Calculated properties

According to r²SCAN+rVV10, LiCuO$_{2}$ (space group C2/m) (remark: without LO-TO splitting) has a highest zone-center phonon of 668 cm-1.
At the r²SCAN level, Li$_{3}$MgPb$_{4}$ (space group Im$\bar{3}$m) shows a calculated band gap of 0.0 eV.
According to r²SCAN, LiYPd2Bi2 (space group P63/mmc) has a volume of 22 Å³/atom.
At the r²SCAN, of the electrons alone, at long wavelengths level, CsPbClF$_{2}$ (space group Cm) shows a birefringence of 0.185 and a refractive index of 1.729.
At the r²SCAN, averaged at 300 K level, cubic PbTiO$_{3}$ shows a mean hole mass of 0.481 mₑ.
According to HSE06, spinel ZnAl$_{2}$Se$_{4}$ has a calculated least direct gap of 2.62 eV, a density of 4.86 g/cm³ and an energy above competing phases of 29 meV/atom. As measured, it has a density of 4.84 g/cm³ (spinel, metastable high-pressure phase, X-ray density). As measured, ZnAl2Se4 (I-4) has a band gap of 3.52 eV (at 13 K, by optical spectroscopy, on a single crystal).
At the optB86b-vdW level, Cl6 Cu2 Ir1 (space group R-3) shows a formation energy of -0.7 eV/atom.
According to r²SCAN+rVV10, BiSbCl4 (space group P1) has a formation energy of -0.9 eV/atom.
According to r²SCAN, AgLaOTe (space group P4/nmm) has a calculated band gap of 2.0 eV.
At the r²SCAN level, Ca$_{2}$Pt$_{2}$Si (space group Fdd2) shows a share of sunlight that a flat surface absorbs of 44 %, a plasmonic quality −ε1/ε2 at 532 nm of 0.17, a reflectance at 532 nm of 52 %, a transmittance of daylight through a film 10 nm thick of 36 % and a contrast of the reflectance between polarisations at 532 nm of 24 points.
According to HSE06+D3, GaTaTe$_{4}$ (space group Cmc2$_{1}$) has a magnetic moment of 0.0 μB/atom.
According to HSE06, AgBiSCl2 (space group Cmcm) has a calculated band gap of 2.0 eV.
At the r²SCAN level, AgHgNO$_{3}$ (space group Imm2) shows an electronic permittivity by r2SCAN of 4.44.
At the PBE0 level, CsHBr$_{2}$ (space group Immm) shows a magnetic moment of 0.0 μB/atom.
According to r²SCAN+rVV10, K2Hg3Se4 (space group Ibam) has a magnetic moment of 0.0 μB/atom.
At the r²SCAN level, NaHSe (space group Pmc2$_{1}$) shows a magnetic moment of 0.0 μB/atom.
At the HSE06 level, AgGaO2 (space group Pna21) shows a calculated band gap of 1.9 eV. Measurements on AgGaO2 (Pna21) find a band gap of 2.19 eV (powder).
According to PBEsol, CaBC$_{7}$ (space group P$\bar{6}$m2) (wavelength: 633, thickness: 10) has a contrast of the reflectance between polarisations at 633 nm of 7 points.
At the r²SCAN, with a core hole level, PaPtP (space group I41md) (element: Pt) shows a mean Pt 4f7/2 binding energy with a core hole of 72.92 eV and a range of the Pt 4f7/2 binding energies over the sites of 0.00 eV.
According to r²SCAN+rVV10, for the best-conducting or the mean polarisation, Pt$_{2}$ScTe$_{4}$I (space group P3m1) has a photon energy at which transitions between bands give an ε2 of 1 for the best-conducting or the mean polarisation of 0.43 eV.
According to PBEsol, for the best-conducting or the mean polarisation, Sr$_{2}$AlSiC$_{6}$ (space group P$\bar{6}$m2) (wavelength: 532, thickness: 10) has an energy of the lowest plasmon for the best-conducting or the mean polarisation of 7.91 eV.
According to r²SCAN, Ca$_{2}$Nb$_{2}$O$_{7}$ (space group Cc) has a magnetic moment of 0.0 μB/atom.
According to r²SCAN+rVV10, K$_{2}$LiAlP$_{2}$ (space group Ibam) has a formation energy of -0.8 eV/atom.
According to r²SCAN+rVV10, HgAlS$_{2}$ (space group P2$_{1}$/c) has a formation energy of -0.8 eV/atom.
At the r²SCAN level, Al$_{4}$CrO$_{5}$(OH)$_{5}$ (space group Cm) shows a volume of 8 Å³/atom.
At the r²SCAN level, YRu$_{3}$B$_{2}$ (space group P6/mmm) shows a highest vibration at Γ, without the longitudinal shift of 609 cm⁻¹, a lowest optical vibration of 35 cm⁻¹ and a frequency of Y in step with its own copies of 116 cm⁻¹.
At the PBE with ACBN0's U's level, cubic BaSnO$_{3}$ shows a mean U of the most electronegative anion's p shell by ACBN0 of 7.6 eV.
At the G0W0@r²SCAN (with r²SCAN's spin-orbit coupling added) level, BaSe$_{2}$ (space group C2/c) shows a calculated least direct gap by G0W0 with spin-orbit coupling of 2.13 eV and a calculated excess of the least direct gap over the band gap by G0W0 with spin-orbit coupling of 0.09 eV.
At the r²SCAN level, Li$_{2}$CuTaO$_{4}$ (space group C2/c) shows a formation energy of -2.4 eV/atom.
According to r²SCAN, Li$_{5}$S$_{2}$Br (space group P3m1) has a volume of 18 Å³/atom.
According to r²SCAN, Pb$_{3}$Nb$_{4}$O$_{13}$ (space group R3m) has a formation energy of -2.5 eV/atom.
According to Boltzmann equation in PET-MAD, on a structure that the potential relaxed and DFT didn't, La$_{2}$Se$_{3}$ (space group R$\bar{3}$c) (temperature: 300) has a mean lattice thermal conductivity at 300 K by the Boltzmann equation in a learned potential of 2.00 W/(m K), a lattice thermal conductivity in its best direction at 300 K by the Boltzmann equation in a learned potential of 2.09 W/(m K), a lattice thermal conductivity in its worst direction at 300 K by the Boltzmann equation in a learned potential of 1.95 W/(m K), a ratio of the best direction's lattice thermal conductivity to the worst's at 300 K by the Boltzmann equation in a learned potential of 1.07, a mean lattice thermal conductivity with one isotope of each element at 300 K by the Boltzmann equation in a learned potential of 2.01 W/(m K) and a mean width of the phonons, as a share of their frequency, at 300 K by the Boltzmann equation in a learned potential of 2.1 %.